Compound	Symmetry	Functional	Result	observed
Na2ZnGe	Cmcm	r2SCAN+rVV10	volume per atom 22.5 A^3/atom	volume = 23.45 Å³/atom (167 K, diffraction)
GeSiTe3	P-1	DFT (r2SCAN)	magnetization M 0.00 μ_B/atom	-
CrB-type ZrAl	Cmcm	optB86b-vdW	magnetization M 0.00 μ_B/atom	-
Mg2Zr5O12	P-1	hybrid DFT (HSE06)	theoretical smallest direct band-gap energy E_g,dir 5.73 eV	-